First-principles data

Task: estimate the MACE-MPA-0+D3(BJ) (machine-learned potential) result for In₃GaTeSe₂S (P2/m, #10).
Answer: V/N 29.4 Å³/atom

Task: estimate the rev-vdW-DF2 result for TiV₂SSe₅ (P3m1, #156).
Answer: V/N 19.8 Å³/atom

Task: estimate the DFT-PBEsol result for Be2Ge (Fm-3m).
Answer: V/N 12.6 Å³/atom

Q: What does SevenNet-l3i5 (machine-learned potential) give for VNi₂Si₃ (I4̄2d, #122)?
A: The V/N is 13.3 Å³/atom.

Q: What does PET-OMat-S (machine-learned potential) give for Tl₂SeCl₄Br₂ (I4/mmm, #139) (+1.5% biaxial strain in the (001) plane)?
A: The V/N is 31.0 Å³/atom.

Task: estimate the GFN1-xTB (tight binding) result for Ga₄AlBAs₆ (P3m1, #156) (-2% biaxial strain in the (11-20) plane).
Answer: V/N 21.3 Å³/atom

Task: estimate the HISS+SOC result for PtRhNiAl₃ (P4mm, #99) (-1.2% uniaxial strain along [110]).
Answer: V/N 12.9 Å³/atom

Task: estimate the HISS result for InGaMgO₄ (R3m, #160).
Answer: V/N 11.4 Å³/atom

Task: estimate the DFT-PBEsol result for CaLaAg (I4mm, #107).
Answer: V/N 29.8 Å³/atom

Q: What does PET-MAD-S 1.6 (machine-learned potential) give for Rh7Sn3 (C2/m)?
A: The V/N is 15.4 Å³/atom.

Task: estimate the DFT-PBEsol result for CoMn7 (Fm-3m) (remark: not the ground state; doubtful).
Answer: V/N 10.3 Å³/atom

Task: estimate the DFT-PBE result for Fe₂V₃CGe₃ (P6₃/mcm, #193).
Answer: V/N 12.3 Å³/atom

Q: What does DFT-PBEsol give for AgPt₇ (R3̄m, #166)?
A: The V/N is 15.2 Å³/atom.

Task: estimate the rMS-RPBEl result for AgPd₂Zn (Fm3̄m, #225).
Answer: V/N 15.1 Å³/atom

Q: What does HSE06+D3(BJ) give for W₃ZrS₆Te₂ (Imm2, #44) (+1% uniaxial strain along [001])?
A: The V/N is 19.5 Å³/atom.

Q: What does MACE-MPA-0+D3(BJ) (machine-learned potential) give for C₅H₅NO₃S (P2₁/c, #14) (at 6 GPa)?
A: The V/N is 8.4 Å³/atom.
Measurements on C5H5NO3S (P21/c) at ambient pressure find a volume of 10.26 Å³/atom (298 K, diffraction).

Task: estimate the DFT-HSE06 result for Al₈N₄AsP₃ (Cm, #8) (+2.25% uniaxial strain along [010]).
Answer: V/N 15.0 Å³/atom

Task: estimate the PET-OMAD-S (machine-learned potential) result for epsilon-Ti2N (P42/mnm) (-1.2% biaxial strain in the (100) plane).
Answer: V/N 11.9 Å³/atom
In the lab, unstrained Ti2N (P42/mnm) shows a volume of 12.37 Å³/atom (diffraction).

Task: estimate the CHGNet 0.3.0+D3(BJ) (machine-learned potential) result for CH4N2O (Pnma).
Answer: V/N 7.9 Å³/atom

Task: estimate the SevenNet-0 (machine-learned potential) result for NbMoAl₆ (P4/mmm, #123) (-4.5% uniaxial strain along [001]).
Answer: V/N 15.4 Å³/atom

Task: estimate the WC result for Fe6InSi (R-3m).
Answer: V/N 11.9 Å³/atom

Task: estimate the DFT-r2SCAN result for ScSi₂ (Cmcm, #63).
Answer: V/N 16.9 Å³/atom
In experiments on ScSi2 (P6/mmm), the volume is 15.02 Å³/atom (diffraction).

Q: What does DFT-r2SCAN give for Ca₃SnSe₄ (P4/mmm, #123)?
A: The V/N is 26.7 Å³/atom.

Q: What does DFT-r2SCAN give for SrTiV₂O₈ (P3̄m1, #164) (+1.2% biaxial strain in the (11-20) plane)?
A: The V/N is 14.9 Å³/atom.